Calculated properties

Compound	Symmetry	System	Method	Remark	Result	experiment
A15 Cr3Pt	-	at 1.5 GPa	hybrid DFT (HSE06)	-	atomic volume 12.1 A^3/atom	Cr3Pt (Pm-3n) at ambient pressure: volume 13.03 Å³/atom (diffraction)
wurtzite CdS	-	-	DFT (r2SCAN)	-	atomic volume 25.5 A^3/atom	volume 25.12 Å³/atom (diffraction)
CsMgAs	P4/nmm	-	PET-OMAD-S (machine-learned potential)	-	G_VRH 15.49 GPa; modulus of elasticity (Hill average) 37.61 GPa; single-crystal elastic constant C11 54.64 GPa; single-crystal elastic constant C12 9.26 GPa; single-crystal elastic constant C13 13.28 GPa; single-crystal elastic constant C33 26.00 GPa	-
zinc-blende GaN	F-43m	+3% uniaxial strain along [111]	WC	-	calculated minimum direct band gap 1.316 eV	unstrained GaN (zincblende, F-43m): band gap 3.3 eV (direct)
RbMg4Bi3	P4/mmm	-	hybrid DFT (HSE06)	-	calculated minimum direct band gap 1.075 eV; hole effective mass m_h* harmonically averaged over directions 0.442 m_0	-
CaNiPN	P4/nmm	-	OFR2	-	atomic volume 13.3 A^3/atom	-
NaSrScF6	P312	-	SCAN	doubtful: it includes the strain energy of another functional's geometry	formation energy per atom -3.96 eV per atom	-
Cs2RbAsF6	Fm-3m	-	HSE12s+SOC	-	atomic volume 21.2 A^3/atom	-
Mg5S4Te	I-4m2	-1% biaxial strain in the (001) plane	SG4	-	min. optical phonon freq. at Γ (imag. as negative) 43.02 cm⁻¹; ε_∞ (isotropic average) 4.570; static refractive index n(0) averaged over directions 2.138; birefringence Δn (n_e − n_o) -0.004	-
CaAlF6	Fm-3m	+1.5% uniaxial strain along [111], other dimensions held	DFT (r2SCAN)	without LO-TO splitting	highest Γ-point phonon frequency 587 cm⁻¹	-
TiNb3	Immm	-	DFT-PBEsol	-	atomic volume 17.2 A^3/atom	-
VO2F	Imma	on the lattice of TaO2F	HISS	-	calculated bandgap 1.46 eV	-
Y2VIr3	R-3m	-	DFT (r2SCAN)	-	calculated bandgap 0.00 eV	-
Zr2TiSe3H3I3	Cm	-	r²SCAN+rVV10	-	hole effective mass m_h* harmonically averaged over directions 0.888 m_0	-
TaNbInC	P-3m1	-	MACE-MPA-0 (machine-learned potential)	-	bulk modulus K 168 GPa	-
HfSnO4	I4_1/amd	-	DFT (r2SCAN)	-	density 7.698 g/cm³; mean nearest-neighbor separation 1.961 angstrom; cell length a 6.759 angstrom; unit-cell edge length c 6.822 angstrom; mean Sn–neighbor distance (4 nearest neighbors) 1.933 angstrom	-